First-principles data

ordered Zr0.5Ti0.5O2 (space group P-421m, no. 113), +1% uniaxial strain along [001] by RS-DDH → calculated band gap 3.9 eV; vs experimental value: unstrained Zr0.5Ti0.5O2 (alloy, Pbcn): band gap = 3.65 eV (diffuse reflectance at room temperature)
C6H18BGaO (space group P21/c), at 0.5 GPa by r2SCAN+D3(BJ)-ATM → calculated band gap 6.1 eV
Al3Ti2 (space group I4/mmm, no. 139) by DFT-PBEsol → elastic constant C33 158.2 GPa, elastic constant C44 59.08 GPa, Poisson's ratio (Hill average) 0.308, longitudinal speed of sound in a polycrystal 6.897 km/s, transverse speed of sound in a polycrystal 3.633 km/s, elastic Debye temperature 481.3 K
C2Eu (space group C2/c, no. 15) by HSE12s → volume 19 Å³ per atom
AuKSe (space group Cmcm, no. 63) by HSEsol → calculated smallest direct gap 2.905 eV
Mg2HgS2Te (space group Cmc21) by DFT-HSE06 → density 4.579 g/cm³, mean distance to the nearest neighbour 2.536 Å, lattice constant a 12.76 Å, lattice constant b 7.283 Å, lattice constant c 6.884 Å, mean distance from the Hg site to its 4 nearest neighbours 2.711 Å
TePCl (space group P3m1) by r2SCAN+D3(BJ) → electron effective mass 0.22 electron masses
GaSb2Se (space group C2/m) by DFT-HSE06 → calculated band gap 0.7 eV
ordered Mg2Sn0.5Si0.5O4 (space group P3m1, no. 156), -1% uniaxial strain along [1-100] by DFT (LDA) → electron effective mass 0.42 electron masses
LaAgAsF (space group P4/nmm) by DFT-PBEsol → formation energy -1.9 eV per atom
BGa5InSb7 (space group R3m, no. 160) by DFT-r2SCAN → formation energy -0.1 eV per atom
Ag2MgSe4Ti (space group I-4, no. 82) by HSE12s → elastic Debye temperature 179.9 K
ordered K0.5Li0.5NbS3 (space group R3, no. 146) by GLLB-SC → hole mass (harmonic mean over directions) 0.826 m_e
Mg2MnSc2 (space group I4/mmm, no. 139) by PET-OMat-S (machine-learned potential) → lowest optical phonon at the zone centre (negative if imaginary) 118.0 cm⁻¹
BeBiNa (space group P4/nmm, no. 129) by TASK → electron effective mass 0.29 electron masses
KO3Ta (space group Cmmm, no. 65) by DD-r2SCANH → calculated band gap 4.3 eV; vs experimental value: KO3Ta (Pm-3m): band gap = 3.5 eV (n-type)